isotropic Eliashberg theory in PBEsol gives TcBe2 in P63/mmc a Tc (isotropic Migdal–Eliashberg) of 1.3 K. an independent-particle absorption spectrum (r2SCAN, shifted to HSE06's gap) gives Pd3 S8 V2 in Pbam a high-frequency dielectric constant ε∞ in the independent-particle approximation of 14.08, a static birefringence Δn (IPA) of 0.227, an independent-particle refractive index in the long-wavelength limit of 3.75, a polarization anisotropy of the absorption onset of 0.08 eV and a calculated absorption onset relative to the band gap of 0.11 eV. DFT (r2SCAN) gives In1 Na3 O5 Si1 in Pna2_1 a volume per atom of 13.9 A^3/atom. DFT (r2SCAN) gives C1 N1 Ti1 V1 in R3m a crystal density of 5.60 g/cc, a formation energy with respect to competing phases of 91 meV/atom, an atomisation energy per atom of 6.62 eV/atom and a D(EF) of 0.40 per eV per atom. DFT (r2SCAN) gives NaTh3PbAs3 in Pm-3m a formation enthalpy of -0.98 eV/atom. DFT (r2SCAN) gives Li1 Pd1 Sn2 in Fm-3m a net spin moment of 0.00 μB per atom. DFT (r2SCAN) predicts that Cs1 N6 Na1 in R-3m has a formation enthalpy of -0.10 eV/atom. DFT (r2SCAN) predicts that Ca2 Cd2 N1 in R-3m has a crystal density of 4.67 g/cc, a formation energy with respect to competing phases of 33 meV/atom, an atomisation energy per atom of 2.80 eV/atom and a D(EF) of 0.26 per eV per atom. r2SCAN+rVV10 gives InGaS2 in P-1 a lowest optical phonon frequency at Γ of 65 1/cm and a highest Γ-point phonon frequency including LO–TO splitting of 338 1/cm. r2SCAN+rVV10 predicts that MgAgGe in P4/nmm has a formation enthalpy of -0.09 eV/atom. r2SCAN+rVV10 gives stannous monofluorophosphate in Pnma a volume per atom of 15.7 A^3/atom. Experimentally, SnPO3F (P21/c) has a volume of 14.88 Å³/atom (diffraction). linear response in PBEsol predicts that Mo1 Tc1 W2 in Fm-3m has an electron-phonon coupling parameter λel-ph of 0.86.